Simulation summary

When intermetallic BaHg [Pm-3m] is calculated with r2SCAN meta-GGA, the theoretical band-gap energy is 0.00 eV. Measurements on it find a band gap of 0 eV (CsCl type, a metal, no gap).
We ran r2SCANh on ZrTe8Se7O32 [P1] (non-spin-polarized) and found that its theoretical band-gap energy is 4.16 eV.
We ran r2SCAN meta-GGA on Ti2MoHg [Fm-3m] and found that its theoretical band-gap energy is 0.00 eV.
When the scandium titanium tantalum boride Sc8Ti9TaB36 [R-3m] is calculated with r2SCAN meta-GGA, the theoretical band-gap energy is 0.00 eV.
We ran HSE06 hybrid DFT on In5P3Te3 [P222_1] and found that its theoretical band-gap energy is 0.67 eV.
When YZn8In7Al8O32 [C2/m] is calculated with r2SCANh, the theoretical band-gap energy is 3.31 eV.
When monoclinic Li2ZrO3 [C2/c] is calculated with HSE06 hybrid DFT, the theoretical band-gap energy is 5.52 eV. In the lab, it shows a smallest direct gap of 5.5 eV (powder, UV-vis diffuse reflectance).
We ran HSE06 hybrid DFT on Sb24BAs7S48 [Cm] and found that its theoretical band-gap energy is 1.60 eV.